Computed values

formula & symmetry & system & theory & remark & result & expt. \\
\hline
NbTi₃Si₂Ge₂ & No. 25 & - & PET-OMAD-S (machine-learned potential) & - & enthalpy of formation -0.50 eV per atom & - \\
SnGeN₂ & No. 166 & - & DFT-PBE & - & cell volume per atom 12.7 A^3/atom & - \\
hcp Hf & P63/mmc & - & DFT-PBE & - & cell volume per atom 22.6 A^3/atom & volume = 22.35 Å³/atom (diffraction) \\
TiN (titanium mononitride) & - & - & DFT (LDA) & - & cell volume per atom 9.1 A^3/atom & volume = 9.49 Å³/atom (diffraction) \\
LiNbO₃ (LN) & No. 221 & - & revPBE & without LO-TO splitting & ω_max(Γ) 519 cm⁻¹ & LiNbO3 (R-3): highest zone-centre phonon = 738 cm⁻¹ (powder, Raman scattering) \\
ZrSiO₄ (zirconium orthosilicate) & No. 150 & fixed GeSiO₄ cell & DFT (r2SCAN) & - & calculated bandgap energy 4.97 eV & unstrained ZrSiO4 (body-centred tetragonal, I41/amd): band gap = 6.5 eV (approximate experimental value) \\
BaHg₂SnSe₄ & No. 23 & - & HSE06@PBE & doubtful: the step to a band edge, which was taken from another method's bands, may not hold here & calculated minimum direct energy gap 0.521 eV & - \\
MgGeN₂ (magnesium germanium nitride) & No. 160 & -0.75% biaxial strain parallel to (0001) & DFT-PBE & - & calculated bandgap energy 0.35 eV & MgGeN2 (Pna21): band gap = 4.28 eV (film, optical transmittance) \\